Simulation summary

Formula, Symmetry, System, measured, Theory, Remark, Result
copper tungsten sulfide, P-42m, biaxially strained by +1.5% in the (001) plane, "unstrained Cu2WS4 (P-42m): a = 5.424, c = 5.234 Å (powder, X-ray diffraction)", PBE+D3(BJ), -, lattice constant a 5.460 Å; lattice constant c 5.020 Å; density 4.873 g/cm³; mean distance to the nearest neighbour 2.265 Å; shortest distance from W to its first shell of neighbours 2.244 Å; longest distance from W to its first shell of neighbours 2.244 Å
InAlPBi, Pm, -, -, DFT (LDA), -, volume 28 Å³/atom
Sc2Se2Te, -, sheet, -, DFT (LDA), -, mean distance to the nearest neighbour 2.656 Å; height between the outermost atoms 6.395 Å; lattice constant a 3.899 Å; mean distance from the Sc site to its 6 nearest neighbours 2.776 Å
Ag2CdSn, P3m1, biaxially strained by +3% in the (10-10) plane, -, PBEsol+D3(BJ), -, density of states within about 0.2 eV of the Fermi level 0.353 states/eV per atom; mean Fermi velocity 9.311 10⁵ m/s
Ca3Cu2O4Cl2, I4/mmm, -, -, DFT (r2SCAN), -, density of states within about 0.4 eV of the Fermi level 0.137 states/eV per atom
infinite-layer CaFeO2, P4/mmm, -, "a = 3.891, c = 3.354 Å (diffraction)", DFT (PBEsol), doubtful, lattice constant a 3.788 Å
ZrSeTe, -, atomically thin sheet, -, PET-OMAD-S (machine-learned potential), without LO-TO splitting, highest zone-center phonon frequency 241 cm-1
ordered Ge0.25Si0.75, R-3m, -, -, SevenNet-0 (machine-learned potential), -, volume 21 Å³/atom
ordered MnSb0.75As0.25, P-6m2, -, -, vdW-DF-cx, -, net magnetic moment 1.5 μB/atom
CoNi2Al3, P4/mmm, biaxially strained by +1% in the (001) plane, -, DFT (r2SCAN), -, density of states within about 0.4 eV of the Fermi level 0.405 states/eV per atom; spin polarisation near the Fermi level 7.21 %; largest spin moment on one atom 0.736 μB
alpha-silicon nitride, -, biaxially strained by -3.6% in the (0001) plane, -, DFT (PBEsol), -, strain normal to the (0001) plane 2.358 %
tungsten(VI) oxide, P-421m, -, -, PET-MAD-S 1.6 (machine-learned potential), -, lowest optical phonon at the zone centre (negative if imaginary) -52.11 cm⁻¹
ordered Sn0.125Si0.875C, P3m1, -, -, MACE-MPA-0+D3(BJ) (machine-learned potential), -, volume 11 Å³/atom
HfZr3C3N, R3m, biaxially strained by +0.8% in the (0001) plane, -, DFT (PBEsol), -, "density of states within about 0.2 eV of the Fermi level 0.168 states/eV per atom; energy relative to the unstrained cell 2.501 meV/atom; mean in-plane stress, positive in tension 4.224 GPa"
In6PAs5, Pm, shear strain of +1.5% between the [001] and [100] directions, -, PBE+D4, -, calculated band gap 0.0 eV
MgPb2O3, P4mm, -, -, DFT (LDA), -, calculated smallest direct gap 1.858 eV
ordered W0.5Mo0.5, Cmmm, biaxially strained by -1.2% in the (001) plane, -, LAK, doubtful, energy relative to the unstrained cell 7.016 meV/atom
Ga2PAs, P3m1, -, "Ga2PAs (alloy, F-43m): band gap = 2.0 eV (300 K)", hybrid DFT (HSE06), -, calculated band gap 2.0 eV
TiNbRuAl, F-43m, at 2.5 GPa, -, DFT (PBE), -, volume 16 Å³/atom
Pb5SSe2Te2, R3m, "(0001)-plane biaxial strain: +2.4%, cell clamped out of plane", -, LAK, -, hole mass (harmonic mean over directions) 0.158 m_e
hafnium disulfide, -, "atomically thin sheet, uniaxially strained in-plane by +1.5%, normal to a shortest lattice vector", -, DFT (PBE), without LO-TO splitting, highest zone-center phonon frequency 313 cm-1
Al4PN3, P-43m, -, -, DFT (PBEsol), -, volume 13 Å³/atom
In2S3, I41/amd, -, "a = 10.72 Å (β), density = 4.63 g/cm³", DFT (LDA), -, lattice constant a 7.567 Å; lattice constant c 32.21 Å; density 4.694 g/cm³; mean distance to the nearest neighbour 2.494 Å; shortest distance from In to another atom 2.456 Å
bcc indium, -, -, -, SCAN, -, density of states within about 0.2 eV of the Fermi level 0.450 states/eV per atom; mean Fermi velocity 15.46 10⁵ m/s; elastic constant C11 27.37 GPa; elastic constant C12 36.82 GPa; elastic constant C44 -0.51 GPa